DFT results

crystal	symmetry	system	theory	result	experiment
C2TiW	P-6m2	-	PBEsol	phonon-induced electrical resistivity parallel to the basal plane at 300 K 55.57 micro-ohm cm; c-axis resistivity due to electron-phonon scattering at 300 K 107.0 micro-ohm cm; EPC constant λ 0.978; mean free path of electrons at 300 K 1.787 nm	-
TaW2	I4/mmm	on the lattice of TaNi2	PBE	lowest ω_opt(Γ) (< 0 if imaginary) 224.4 cm-1	-
AgAuSn	R3m	-	PBEsol	density of states within about 0.2 eV of the Fermi energy 0.312 states/eV per atom; average Fermi velocity 9.326 10⁵ m/s; Voigt–Reuss–Hill shear modulus 19.14 GPa; VRH Young's modulus 53.58 GPa; c11 94.88 GPa; c12 74.14 GPa	-
wurtzite CdSe	P63mc	-2% biaxial strain in the (0001) plane	PBEsol	mean atomic volume 27.6 Å³/atom	unstrained CdSe (P63mc): volume 28.05 Å³/atom (diffraction)